PBE predicts that hexagonal SnTa3S6 in P63/mcm has a lattice constant a of 5.806 Å, a lattice constant c of 14.71 Å, a density of 6.603 g/cm³ and a mean distance to the nearest neighbour of 2.523 Å.
Experimentally, MoSSe (P3m1) has a = 3.25 Å (film, 1 layer, 13 K, STM height profile). PBE+D3(BJ) gives MoSSe in P3m1 a lattice constant a of 3.210 Å, a lattice constant c of 24.78 Å, a density of 6.215 g/cm³ and a mean distance to the nearest neighbour of 2.454 Å.
PBE gives orthorhombic SnTiSe4 in Imma (-1.5% biaxial strain in the (001) plane) a density of states within about 0.4 eV of the Fermi level of 0.338 states/eV per atom.
MACE-MPA-0 (machine-learned potential) predicts that monoclinic Ni3CoB2 in C2 has a shear modulus (Hill average) of 102.2 GPa, a Young's modulus (Hill average) of 269.4 GPa, a Poisson's ratio (Hill average) of 0.317, a longitudinal speed of sound in a polycrystal of 6.869 km/s, a transverse speed of sound in a polycrystal of 3.554 km/s and an elastic Debye temperature of 574.3 K.